Computed values

- BeCd₃HgTe₅ in P1, No. 1: r²SCAN electron effective mass 0.10 m_0
- WPtRu in P4/nmm, No. 129: LDA E_f -0.08 eV per atom
- WAs in P4/nmm, No. 129: LDA density of electronic states g(E) within roughly 0.2 eV on either side of the Fermi level 0.442 states/eV per atom, average vF 6.172 10⁵ m/s
- NaLi₂BiBr₆ in R3̄, No. 148, +0.75% (0001) biaxial strain: GGA-PBEsol strain-induced change in total energy 0.379 meV/atom, average in-plane stress (tensile positive) 0.278 GPa
- CsCdBi in P4/nmm, No. 129, [100]–[001] shear strain: +3.6%: r²SCAN min. optical phonon freq. at Γ (imag. as negative) 15.25 cm-1
- CaMgPb in P4/nmm, No. 129, at p = 2 GPa: HSE min. optical phonon freq. at Γ (imag. as negative) 57.85 cm-1
- CuO in P4₂/mmc, No. 131: WC min. optical phonon freq. at Γ (imag. as negative) 167.5 cm-1
- Pb₂Si₃Ge₃ in Cm, No. 8: LDA (remark: doubtful: it includes the strain energy of another functional's geometry) energy relative to the composition-weighted average of PbSi₃ and PbGe₃ in their C2/m forms 14.90 meV/atom
- Cu₂HgSnSTe₃ in Cm, No. 8, at p = 3 GPa: HSE average volume per atom 26.6 Å³ per atom
- GeSiO₄ in Cmmm, No. 65: GGA-PBEsol average volume per atom 8.6 Å³ per atom
- AuBiF₄ in I4₁/amd, No. 141: HSE12s computed minimum direct energy gap 3.989 eV, hole effective mass mh* harmonically averaged over directions 6.228 m_0, elastic stiffness c11 103.0 GPa, elastic stiffness c12 72.02 GPa, elastic stiffness c13 62.71 GPa, elastic stiffness c33 132.3 GPa
- SnCd2Zn2Te5 in R3m: PET-OMat-S (machine-learned potential) average volume per atom 35.3 Å³ per atom
- InB₃As₄ in R3m, No. 160, at p = 10 GPa: GGA-PBEsol average volume per atom 15.0 Å³ per atom
- NbTiN in P31m, No. 157: GGA-PBEsol (remark: without LO-TO splitting) top zone-centre optical mode 600 cm-1
- CaSr3S4 in P4/mmm: GGA-PBEsol elastic-constant Debye temperature TD 357.9 K
- Ga₂O₃ in R3m, No. 160, -0.5% (0001) biaxial strain: optB88-vdW strain-induced change in total energy 0.745 meV/atom, average in-plane stress (tensile positive) -2.207 GPa
- LiVF6 in C2/m: r²SCAN (remark: doubtful: two programs disagree under PBEsol) average volume per atom 12.6 Å³ per atom
- Sc₂InAlN₄ in Cmmm, No. 65: r²SCAN (remark: doubtful) electron effective mass 0.34 m_0
- In₃Al₂P₂Sb₃ in R3m, No. 160, uniaxially strained by +1.5% along [11̄00]: r²SCAN unit-cell parameter a 4.363 Å, lattice parameter c 53.48 Å, D_calc 4.714 g/cc, mean distance to the closest neighbouring atom 2.609 Å, d_min(In–first shell) 2.561 Å, maximum distance from In to its first-shell neighbors 2.804 Å
- Li₂AlRhO₄ in P2/m, No. 10: GGA-PBEsol Hill shear modulus 78.48 GPa, E_Hill 198.4 GPa, νH 0.264, polycrystalline longitudinal sound velocity 7.027 km s⁻¹, transverse wave speed cT in a polycrystalline solid 3.980 km s⁻¹
- CaTiPt₂Ga in I4̄m2, No. 119: GGA-PBEsol bulk modulus K 120 GPa
- CuGaBr4 in I-4: GGA-PBEsol (remark: doubtful) hole effective mass mh* harmonically averaged over directions 1.798 m_0
- hexagonal ZnTe in P6₃mc, No. 186, -1.2% (0001) biaxial strain: LDA average volume per atom 26.2 Å³ per atom [experiment: unstrained ZnTe (P63mc): volume = 27.59 Å³/atom (diffraction)]
- B₃N₂P in C222, No. 21: GGA-PBEsol min. optical phonon freq. at Γ (imag. as negative) 359.3 cm-1